Simulation summary

| Crystal | Symmetry | Method | Remark | Result | experimental value |
|---|---|---|---|---|---|
| ordered Na0.75Li1.25FeO3 | C2/m, no. 12 | r2SCAN+U | - | maximum local magnetic moment 3.25 μB; spontaneous magnetization 0.00 T; FM stabilisation energy against the most favourable competing order -63 meV per magnetic atom | - |
| LaMnC2 | Amm2, no. 38 | r2SCAN | - | maximum local magnetic moment 2.67 μB; spontaneous magnetization 0.46 T; Fermi-level spin polarization magnitude 19 %; FM stabilisation energy against the most favourable competing order 55 meV per magnetic atom | - |
| Gd3BiO3 | C2/m | r2SCAN | - | maximum local magnetic moment 6.86 μB; spontaneous magnetization 0.00 T | - |
| CrRuBr3Cl3 | R3, no. 146 | r2SCAN+U | - | maximum local magnetic moment 2.81 μB; spontaneous magnetization 0.00 T; FM stabilisation energy against the most favourable competing order -8 meV per magnetic atom | - |
| GdHg | Pm-3m, no. 221 | r2SCAN | - | maximum local magnetic moment 7.36 μB; spontaneous magnetization 1.75 T; Fermi-level spin polarization magnitude 18 %; FM stabilisation energy against the most favourable competing order 25 meV per magnetic atom | - |
| NpMn2Ge2 | I4/mmm, no. 139 | PBE | - | maximum local magnetic moment 3.60 μB; spontaneous magnetization 0.02 T; Fermi-level spin polarization magnitude 66 %; FM stabilisation energy against the most favourable competing order -82 meV per magnetic atom | - |
| Cs3RbSn | R-3m, no. 166 | r2SCAN | - | maximum local magnetic moment 0.72 μB; spontaneous magnetization 0.00 T; Fermi-level spin polarization magnitude 0.0 %; FM stabilisation energy against the most favourable competing order -55 meV per magnetic atom | - |
| FeVO4 | F-43m, no. 216 | PBE | - | maximum local magnetic moment 3.43 μB; spontaneous magnetization 0.00 T; FM stabilisation energy against the most favourable competing order -66 meV per magnetic atom | FeVO4 (P-1): ordered moment = 4.51 μB (for Fe, the largest of three sites, along the ellipse's major axis, at 2 K, by neutron diffraction) |
| NiF2 | P-31m | r2SCAN+rVV10 | - | maximum local magnetic moment 1.70 μB; spontaneous magnetization 0.24 T; FM stabilisation energy against the most favourable competing order -37.3 meV per magnetic atom | NiF2 (tetragonal, P42/mnm): ordered moment = 2 μB (for Ni, 23 K) |
| AgFe2O4 | P2/m, no. 10 | r2SCAN+U | - | maximum local magnetic moment 3.91 μB; spontaneous magnetization 0.03 T; Fermi-level spin polarization magnitude 49 %; FM stabilisation energy against the most favourable competing order -54 meV per magnetic atom | - |
| BaFe4O7 | Pm, no. 6 | r2SCAN+U | - | maximum local magnetic moment 3.80 μB; spontaneous magnetization 0.00 T; FM stabilisation energy against the most favourable competing order -209 meV per magnetic atom | - |
| NaUN2 | P63/mmc | r2SCAN | - | maximum local magnetic moment 0.93 μB; spontaneous magnetization 0.00 T; FM stabilisation energy against the most favourable competing order -11 meV per magnetic atom | - |
| LiGdSn | P-62m, no. 189 | r2SCAN | - | maximum local magnetic moment 7.16 μB; spontaneous magnetization 0.00 T; Fermi-level spin polarization magnitude 0.0 %; FM stabilisation energy against the most favourable competing order -18 meV per magnetic atom | - |
| FeCoSi | Pnma | r2SCAN | - | maximum local magnetic moment 2.41 μB; spontaneous magnetization 1.14 T; Fermi-level spin polarization magnitude 28 %; FM stabilisation energy against the most favourable competing order 37 meV per magnetic atom | - |
| Ti2Mn3Ge3O | P6_3/mcm, no. 193 | r2SCAN | - | maximum local magnetic moment 3.66 μB; spontaneous magnetization 0.95 T; Fermi-level spin polarization magnitude 0.0 %; FM stabilisation energy against the most favourable competing order 50 meV per magnetic atom | - |
| Cu2Pd5O8 | Immm, no. 71 | r2SCAN | - | maximum local magnetic moment 0.71 μB; spontaneous magnetization 0.08 T; Fermi-level spin polarization magnitude 40 %; FM stabilisation energy against the most favourable competing order 6 meV per magnetic atom | - |
| Cs3FeS3 | P63/m | r2SCAN | - | maximum local magnetic moment 3.53 μB; spontaneous magnetization 0.00 T; FM stabilisation energy against the most favourable competing order -4 meV per magnetic atom | - |
| Ni2SeBr2 | P-3m1, no. 164 | r2SCAN+rVV10 | - | maximum local magnetic moment 1.34 μB; spontaneous magnetization 0.00 T; FM stabilisation energy against the most favourable competing order -233 meV per magnetic atom | - |
| La2CoAgSb4 | P4/nmm, no. 129 | r2SCAN | the magnetic order is undecided | maximum local magnetic moment 1.31 μB; spontaneous magnetization 0.00 T; Fermi-level spin polarization magnitude 0.0 %; FM stabilisation energy against the most favourable competing order -1 meV per magnetic atom | - |
| Na2Ni3RuO8 | C2/m, no. 12 | r2SCAN+U | the magnetic order is undecided | maximum local magnetic moment 1.50 μB; spontaneous magnetization 0.00 T | - |
| Sc3Co3Ge2Si | P-62m, no. 189 | r2SCAN | - | maximum local magnetic moment 1.41 μB; Fermi-level spin polarization magnitude 20 % | - |
| SrFe2AsP | I4mm, no. 107 | r2SCAN | - | maximum local magnetic moment 2.67 μB; spontaneous magnetization 0.00 T; Fermi-level spin polarization magnitude 0.0 %; FM stabilisation energy against the most favourable competing order -247 meV per magnetic atom | - |
| Ni3O3(OH) | C2/m | r2SCAN+U | - | maximum local magnetic moment 1.66 μB; spontaneous magnetization 0.16 T; FM stabilisation energy against the most favourable competing order -77 meV per magnetic atom | - |
| Ni2HfTe3 | P2_1/m, no. 11 | r2SCAN+rVV10 | the magnetic order is undecided | maximum local magnetic moment 0.40 μB; spontaneous magnetization 0.07 T; Fermi-level spin polarization magnitude 45 %; FM stabilisation energy against the most favourable competing order 0.0 meV per magnetic atom | - |